DFT results

lanthanum yttrium oxide (P3m1, #156), external pressure of 5 GPa; PET-MAD-S 1.6 (machine-learned potential); mean atomic volume: 14 Å3/atom
B1 aluminum nitride; r2SCAN+SOC; mean atomic volume: 8 Å3/atom [expt.: AlN (P63mc): volume 10.43 Å³/atom (diffraction)]
SnGeC6 (P-42m, #111); GFN1-xTB (tight binding); mean atomic volume: 9 Å3/atom
Sn3Ge3N8 (Pm, #6), -1% equibiaxial strain in (001); GGA-PBEsol (remark: doubtful); directionally averaged hole effective mass (harmonic mean): 2.235 m_e